Calculated properties

Formula & Space group & System & Method & Average volume per atom [Å^3/atom] & measured \\
\hline
BaSrPb2O6 & Pmma & Pmma site ordering, fraction of unlike pairs = 67% & MACE-MPA-0 (machine-learned potential) & 15.9 & - \\
diamond (carbon) & - & - & optB88-vdW & 5.9 & volume 5.67 Å³/atom (293 K, diffraction) \\